PBEsol gives In1 Pt1 Th1 (10-10) (P-62m) (6.5 Å film) a density of states within about 0.2 eV of the Fermi level of 1.235 states/eV per atom.
vdW-DF-C09 gives Co4 Cu5 (I4/mmm) a density of states within about 0.4 eV of the Fermi level of 0.881 states/eV per atom, a spin polarisation near the Fermi level of -63.40 % and a largest spin moment on one atom of 1.587 μB.
AM05 gives Sr_i⁰ in Ca1 Sn1 Sr1 (P31m) (27-atom cell, from the pure elements) (remark: doubtful: it includes the strain energy of another functional's geometry) a formation energy of 2.31 eV.
r2SCAN predicts that La3 Ni4 O10 Y1 (Pm) has a volume of 12.7 Å³ per atom.
PET-OMat-S (machine-learned potential) predicts that Au2 Ba1 Ga2 (100) (I4/mmm) (9.1 Å film) has a surface energy of 0.63 J/m².
r2SCAN gives Ge1 Pt1 Si2 Zr2 (100) (Pmn2_1) (6.0 Å film) a mean distance to the nearest neighbour of 2.543 Å, a distance between the film's outermost nuclei of 4.398 Å and a shortest distance between two atoms of 2.347 Å.
HSE06 gives thortveitite-type scandium pyrosilicate a lattice constant a of 6.494 Å, a lattice constant b of 8.513 Å, a lattice constant c of 4.688 Å and a β of the conventional cell of 102.8 °. Measurements on Sc2Si2O7 (C2/m) find a = 6.503, b = 8.498, c = 4.682 Å (structure refinement, on the paper's own axes).
LDA predicts that a neutral O vacancy (next to 2 Ga and 1 Ta) in GaTaO4 (I41md) (48-atom cell, from the pure elements) (remark: doubtful: it includes the strain energy of another functional's geometry) has a formation energy of 5.65 eV.